Simulation summary

At the DFT (r2SCAN) level, Ni4 O8 Sr1 (R3̄m) shows a lattice constant a of 5.669 Å, a lattice constant c of 17.87 Å, a density of 4.511 g/cm³ and a mean distance to the nearest neighbour of 1.936 Å.

At the hybrid DFT (HSE06) level, ZnCu2GeSe4 (I-4) shows a volume of 22.1 Å³/atom. Measurements on ZnCu2GeSe4 (I-42m) find a volume of 21.73 Å³/atom (diffraction).

According to evGW0@r2SCAN, iron(II) niobate (FeNb₂O₆) (P4₂/mnm) (remark: doubtful) has a calculated band gap of 0.58 eV. When FeNb2O6 (columbite, Pbcn) is measured, the band gap is 2.08 eV (Fe2+ to Nb5+ charge transfer).

At the DFT (PBEsol) level, Mg1 Zn2 (C2/c) (biaxial ε_∥ = +1.5%, (001) plane) shows a calculated band gap of 0.00 eV. Experiment gives unstrained Mg1 Zn2 (phase not stated) a band gap of 0 eV (metallic, no gap).

According to r2SCAN+D3(BJ), C12H12Br2Cl2AuN2 (P-1) (-1.2% uniaxial strain along [100]) has a density of states within about 0.4 eV of the Fermi level of 0.091 states/eV per atom.

According to DFT (r2SCAN), Mn3 Pd1 Sn4 Y2 (P4̄m2) (at the lattice parameters of Y₂PdMn₃Ga₄) has a mean distance to the nearest neighbour of 2.616 Å and a mean distance from the Sn site to its first shell of neighbours of 2.531 Å.

According to DFT (r2SCAN), Al1 Pt1 V1 (P6₃/mmc) has a magnetic moment of 0.76 μB/atom.

According to MS1, Pb2HfNbO6 (Fm-3m) has a density of states within about 0.2 eV of the Fermi level of 0.437 states/eV per atom.

According to DFT (r2SCAN), K4 Pt2 Se1 Te3 (Cm) (biaxial ε_∥ = +0.8%, (100) plane) has a longest distance from Pt to its first shell of neighbours of 2.663 Å and a strain normal to the (100) plane of -0.608 %.

According to PET-OMat-S (machine-learned potential), Ag3 Bi1 Se4 (I4̄2m) has a formation energy of -0.09 eV/atom.

According to DFT (r2SCAN), As2 In4 N1 P1 (P3m1) has a formation energy of -0.15 eV/atom.

According to PET-OMat-S (machine-learned potential), Ti2PdNiSi4 (Pm) has a bulk modulus of 136 GPa.